Compound	Space group	Case	measured	Theory	Remark	Calculated band gap [eV]
black orthorhombic caesium lead iodide	-	biaxial ε_∥ = +0.5%, (001) plane	-	r2SCAN meta-GGA	-	2.9
Pt2Mo-type MoNi2	-	(001)-plane biaxial strain: -4.5%, cell clamped out of plane	-	DFT-LDA	-	0.0
Ag2PbCdCl6	R3	-	-	DD-RSH-CAM+SOC	-	5.0
Ag4Au4S3Se	Cm	-	-	evGW0@r²SCAN	-	1.3
tristrontium diarsenide	P-3m1	-	-	HSE06 hybrid DFT	-	1.1
S4SiTi	I4_1/amd	-	-	r²SCAN0	-	2.6
Pt3CdO6	Cmmm	on the lattice of Pt3ZnO6	-	DFT (PBEsol)	-	0.4
HfO2	Pmn21	-	HfO2 (monoclinic, P21/c): band gap = 5.54 eV (single crystal, optical measurement quoted from earlier work)	LDA (VWN)	-	3.7
Cd4HgSeTe4	I-4	+2.4% axial strain in the [110] direction	-	r²SCAN0+SOC	-	1.7
BaCaIn2Mg2	P-3m1	-	-	optB86b-vdW	-	0.0
perovskite lanthanum lutetium oxide	-	-	optical gap = 5.6 eV (at an unstated temperature, on a single crystal)	HSE06 hybrid DFT	-	6.3
Ga4InP2Sb3	R3m	fixed InGa4P2As3 cell	-	HSE06 hybrid DFT	doubtful	0.3
Na4NbO12Ta3	Im-3m	-	-	HISS	-	4.2
Tl2SnTe	I-42d	on the lattice of In2SnTe	-	TPSS	-	0.0
HfS	I41md	-1% biaxial strain in the (001) plane	-	r²SCAN+SOC	-	0.0
CdCu2S4Ti	I-42m	-	-	HSE06 hybrid DFT	-	1.8
C2N4SrZn	Cmcm	-	-	LAK	-	3.4
Mo2Cr3Fe	R-3m	-	-	DFT-LDA	-	0.0
BaSrSb2O4Cl2	Amm2	-	-	HSE06 hybrid DFT	-	4.1
As3CsMg4	P4/mmm	-	-	HSE06 hybrid DFT	-	1.8
half-Heusler GeIrTa	-	fixed TaIrSi cell	unstrained GeIrTa (cubic half-Heusler (LiAlSi-type), F-43m): band gap = 1.64 eV (ceramic, 300 K, UV-vis diffuse reflectance)	mTASK	-	1.4
β-cristobalite silicon dioxide	I-42d	-	SiO2 (phase not stated): band gap = 9.0 eV (300 K)	DFT-LDA	-	5.8
Al3TaTi2	P2/m	-	-	HSE12s+SOC	-	0.0
delafossite CuO2Y	R-3m	-	CuO2Y (phase not stated): optical gap = 3.5 eV	DD-r²SCANH	-	4.6
NiRu3Y2	R-3m	-	-	WC	-	0.0
SSe3	P1	-	-	rSCAN	-	1.6
Cu3KO2	P-3m1	fixed RbCu3O2 cell	-	PBE0-1/3	-	4.1
PbSnSSe	R3m	at 0.5 GPa	-	CAM-B3LYP	doubtful: it relaxed to a cell whose proportions differ from the given one's by over 8%	3.1
BNbW	Cmcm	-	-	HSE06 hybrid DFT	-	0.0
Cu2O5S2Sc2Sr3	I4/mmm	fixed Sr3Sc2Cu2O5Se2 cell	Cu2O5S2Sc2Sr3 (I4/mmm): band gap = 3.14 eV (undoped)	DD-PBE0	-	3.0
CsLaS2	P6_3/mmc	fixed CsTbS2 cell	-	DFT (PBEsol)	-	2.1
boron monophosphide	P-6m2	-	BP (zinc blende, F-43m): band gap = 2.0 eV	HSE06 hybrid DFT	-	0.0